Calculated properties

With r²SCAN, we obtain for Mg3In in P6_3/mmc a ΔH_f of -0.1 eV per atom. With r²SCAN+U, we obtain for Mn2As2O7 in C2/m a V/N of 13 Å3/atom. Measurements on it find a volume of 12.57 Å³/atom (295 K, diffraction). Calculations on the (11-20) surface of Hg5Te4S in R3m with r²SCAN+rVV10 yield a γ_surf of 0.2 J m-2. With r²SCAN, we obtain for the (123) face of Hf6TcFe5 in Immm (no spin) an electron work function of 4.4 eV. With r²SCAN, we obtain for Hf2CS MAX phase in P6_3/mmc a ΔH_f of -1.5 eV per atom. With r²SCAN, we obtain for BaMg2S3 in Immm a magnetic moment of 0.0 μB/atom. With HSE, we obtain for CaMgO2 in Pmmn a computed E_g of 6.0 eV. Calculations on ZrVO4 in P2/c with r²SCAN+U yield a maximum on-site magnetic moment of 0.77 Bohr magnetons, a net magnetization of 0.00 T and a ferromagnetic stabilization energy relative to the lowest competing magnetic order of -1 meV per magnetic atom. Calculations on BaZnOS in Cmcm with r²SCANh yield a computed E_g of 3.4 eV. Experiment gives it a band gap of 3.9 eV (powder, diffuse reflectance). With r²SCAN, we obtain for Na2ZnO2 in P2_1/c a V/N of 13 Å3/atom. With r²SCAN, we obtain for CaFe4Al8 in I4/mmm a maximum on-site magnetic moment of 2.12 Bohr magnetons, a net magnetization of 0.476 T, an absolute spin polarisation at the Fermi level of 35 % and a ferromagnetic stabilization energy relative to the lowest competing magnetic order of 26 meV per magnetic atom. Experimentally, it has an ordered moment of 0.714 μB (for Fe, 4 K, neutron powder diffraction). Calculations on ErAsTe in Pnma with vdW-DF-cx yield a mass density of 8.55 g/cm³ and an energy relative to competing phases of -99 meV atom⁻¹. With AFQMC on the volume (with the RPA's size correction), we obtain for AgZnGaS3 in Cm an auxiliary-field QMC bulk modulus B of 68.8 GPa, a volume from auxiliary-field quantum Monte Carlo of 20.84 Å3/atom and an AFQMC volume correction of 1.2 %. Calculations on β-Ga2Se3 in Cc with HSE yield a computed E_g of 2.1 eV. In the lab, it shows a band gap of 2.04 eV (β, 77 K, indirect, electroabsorption). With r²SCAN+DMFT at 600 K with a fixed double counting, paramagnetic, we obtain for FeCo in Fd-3m (double counting: fixed, bands: r2scan, kelvin: 600) a computed paramagnetic-phase band gap from dynamical mean-field theory of 0.0 eV, a DMFT long-time local moment along one axis in the paramagnetic state, maximum over sites of 1.96 Bohr magnetons and a maximum instantaneous local moment along a single axis (DMFT) of 2.43 Bohr magnetons. Experiment gives FeCo (phase not stated) a band gap of 0 eV (metallic, no gap). With r²SCAN, we obtain for Mn2InSn in I4mm a maximum on-site magnetic moment of 3.76 Bohr magnetons, a net magnetization of 0.00 T, an absolute spin polarisation at the Fermi level of 1 % and a ferromagnetic stabilization energy relative to the lowest competing magnetic order of -140 meV per magnetic atom.